Calculations on NdAlO3 (Imma) with r²SCAN yield a volume of 10.6 Å³/atom. Experimentally, NdAlO3 (R-3c) has a volume of 10.69 Å³/atom (diffraction).

Calculations on Zn2Ni3Lu6 (I4/mmm, tetragonal) with r²SCAN yield a bulk modulus of 83 GPa.

Calculations on the (0001) facet of Pt2Ni2As5 (P-6m2, hexagonal) (spin polarisation off) with r²SCAN yield a surface energy of 0.49 J/m2.

Calculations on Al4Fe13Si9 (P4/m, tetragonal) with r²SCAN yield a formation energy of -0.27 eV/atom.

With a learned potential, on slabs that it relaxed and DFT didn't, we obtain for Ir3AsP (I4/mmm, tetragonal) a mean surface energy of the equilibrium shape, from slabs that a learned potential relaxed and DFT didn't of 0.81 J/m², a share of the equilibrium shape on its main form of face, from slabs that a learned potential relaxed and DFT didn't of 69 %, a flatness of the equilibrium shape, from slabs that a learned potential relaxed and DFT didn't of 4.75, an elongation of the equilibrium shape, from slabs that a learned potential relaxed and DFT didn't of 1 and a sphericity of the equilibrium shape, from slabs that a learned potential relaxed and DFT didn't of 0.65.

Calculations on rock-salt MnO (Fm-3m) with r²SCAN+U yield a volume of 10.9 Å³/atom. In the lab, MnO (Fm-3m) shows a volume of 10.96 Å³/atom (diffraction).

Calculations on SnPt6Te (I4mm, tetragonal) with r²SCAN yield a shear modulus of 32 GPa and a Young's modulus of 92 GPa.

Calculations on the (100) facet of Bi3GeVMoO12 (P2, monoclinic) with r²SCAN yield a surface energy of 0.59 J/m2.

Calculations on MgSe (Cmmm, orthorhombic) with r²SCAN yield an electronic permittivity by r2SCAN of 5.44. In the lab, MgSe (rock-salt, Fm-3m) shows an electronic permittivity of 5.95.

Calculations on Bi2Pd (Pa-3, cubic) with r²SCAN+rVV10 yield a density of 11.36 g/cm³, an energy above competing phases of 25 meV/atom, a cohesive energy of 3.35 eV/atom and a states at Fermi level of 0.36 per eV per atom. Experimentally, Bi2Pd (α, C2/m) has a density of 11.65 g/cm³ (X-ray density).

With r²SCAN, we obtain for the (10-11) surface of Sr8Zn15SiP16 (P3m1) a surface energy of 0.44 J/m2.

Calculations on CsNO2 (P3121) with HSE06 yield a calculated least direct gap of 4.45 eV and a calculated band gap with spin-orbit coupling of 4.29 eV.

With HSE06, we obtain for WPb3N4 (I-43m, cubic) a calculated band gap of 1.56 eV.

With r²SCAN, we obtain for Pt6Co5Si (P-3m1, trigonal) a formation energy of -0.17 eV/atom.

With r²SCAN, we obtain for Pd2Zr2MgLi (P4mm, tetragonal) a formation energy of -0.51 eV/atom.

With r²SCAN, we obtain for InAg2Th (Fm-3m, cubic) a bulk modulus of 94 GPa.

Calculations on Y7MoSi8O28 (P1) with r²SCAN yield a bulk modulus of 117 GPa.

Calculations on Pd13Tl3 (Amm2) with r²SCAN yield a density of 12.80 g/cm³, an energy above competing phases of 37 meV/atom, a cohesive energy of 3.87 eV/atom and a states at Fermi level of 0.63 per eV per atom.

Calculations on ReWTa4B4 (P4/m, tetragonal) with r²SCAN yield a volume of 12.0 Å³/atom.

With r²SCAN+rVV10, we obtain for ScTe (Fm-3m) a density of 5.70 g/cm³, an energy above competing phases of 76 meV/atom, a cohesive energy of 4.65 eV/atom and a states at Fermi level of 0.73 per eV per atom. In the lab, ScTe (hexagonal, P63/mmc) shows a density of 5.65 g/cm³ (298 K).

Calculations on the (116) facet of Al3Fe5MnW2Ti (I-4m2, tetragonal) (spin polarisation off) with r²SCAN yield a surface energy of 3.24 J/m2.

Calculations on V6Ca10O25 (P-6, hexagonal) with HSE06 yield a calculated band gap of 3.78 eV.

Calculations on the (12-30) facet of Zn3Mg4O7 (P63, hexagonal) with r²SCAN yield a surface energy of 1.32 J/m2.

With r²SCAN, we obtain for the (40-1) facet of Sn2Ba5O9 (C2/m, monoclinic) a surface energy of 0.78 J/m2.

Calculations on the (112) surface of Be2SnSiAs4 (I-4) with r²SCAN (remark: may be polar) yield a surface energy of 1.02 J/m2.

Calculations on Pd3Mo3C (C2/m, monoclinic) with revTPSS yield a formation energy of -0.09 eV/atom.

Calculations on W3SeS5 (Cmc21, orthorhombic) with r²SCAN+rVV10 yield a net magnetic moment of 0.00 μB/atom.

With HSE06, we obtain for MgZn2Mo2O9 (P21/m) a calculated band gap of 5.03 eV.

Calculations on the (111) facet of Nb3Si5As (C2, monoclinic) with r²SCAN+rVV10 yield a surface energy of 2.04 J/m2.

With r²SCAN, we obtain for Fe4Pt5 (I4/mmm) a volume of 14.2 Å³/atom.

With r²SCAN, we obtain for Ta2CSe (P4/nmm, tetragonal) a bulk modulus of 78 GPa.

With r²SCAN+rVV10, we obtain for IrCuTe4 (P21/c, monoclinic) a density of 9.10 g/cm³, an energy above competing phases of 7 meV/atom, a cohesive energy of 3.83 eV/atom and a states at Fermi level of 0.12 per eV per atom.